| formula | space group | system | experimental value | functional | remark | result |
|---|---|---|---|---|---|---|
| Mn6Rh5Pd intermetallic | No. 65 | (010) surface, 6.4 Å thick film | - | PBEsol | - | mean density of states in a window of roughly ±0.2 eV centred on EF 1.082 states/eV per atom; spin polarisation in the vicinity of the Fermi level 38.65 %; maximum site-projected spin moment 3.855 μ_B |
| Sc2Mn3Fe intermetallic | No. 194 | Ta-for-Sc substitution, substituted fraction x = 1/12 | - | PBEsol | - | mean density of states in a window of roughly ±0.4 eV centred on EF 1.127 states/eV per atom; spin polarisation in the vicinity of the Fermi level 3.14 %; net spin magnetization integrated over the cell 8.348 μ_B; maximum site-projected spin moment 0.949 μ_B |
| Sr6SnGeO2 | No. 44 | - | - | OFR2 | - | ΔEf -1.55 eV per atom |
| CaIn2O4 (calcium indium oxide) | No. 63 | - | CaIn2O4 (orthorhombic, Pnma): band gap 3.88 eV (powder, diffuse reflectance) | HSE06 | - | calculated largest energy gap near the Fermi level 3.195 eV; calculated energy of the lowest unoccupied state relative to the highest occupied state 3.195 eV |
| Hg5ZnSeTe5 | No. 1 | - | - | HSE06 | - | calculated energy of the lowest unoccupied state relative to the highest occupied state 0.071 eV |
| GaMoO4F(001) | No. 129 | 8.0 Å thick film | - | PBEsol | - | E_vac − E_CBM 4.95 eV |
| Ru6CoAg intermetallic | No. 123 | Zn-for-Ag substitution, substituted fraction x = 1/4 | - | HSE06 | - | mean density of states in a window of roughly ±0.4 eV centred on EF 0.851 states/eV per atom |
| Y3AsS2(11-20) | No. 164 | 5.9 Å thick film | - | HSE06 | doubtful: it includes the strain energy of another functional's geometry | γ_surf 1.19 J/m^2 |
| Hg3S2Te | Cc | (010) surface, 19.4 Å film | - | PBEsol | doubtful: the gap is so narrow that the bands may be crossed or inverted | calculated smallest valence-to-conduction band gap at the same k-point 0.137 eV |
| TiMoN (titanium molybdenum nitride) | No. 109 | (110) surface, 4.4 Å thick film | - | PBEsol | - | γ_surf 3.00 J/m^2 |
| beta-Sr2SiO4 | No. 14 | Ni-for-Si substitution, substituted fraction x = 1/4 | - | HSE06 | - | substitution energy E_sub 8.59 eV |
| La2Rh5B4 | Fmmm | Co substituting for Rh (site 1 of 3), 1 in 15 | - | HSE06 | - | substitution energy E_sub 1.83 eV |
| BaCu3O4 (barium copper oxide) | No. 65 | - | volume 14.97 Å³/atom (diffraction) | PBEsol | doubtful | mean atomic volume 14.7 A^3/atom |
| beta-NaFeO2-type ZnGeN2(010) | - | 9.6 Å thick film | - | vdW-DF-cx | - | E_vac − E_CBM 4.19 eV |
| TiSi6C7 | No. 44 | - | - | HSE06 | - | ΔEf -0.24 eV per atom |
| TiNbPdZn intermetallic | No. 99 | (110) surface, 5.9 Å thick film | - | r2SCAN+D3(BJ) | - | γ_surf 2.33 J/m^2 |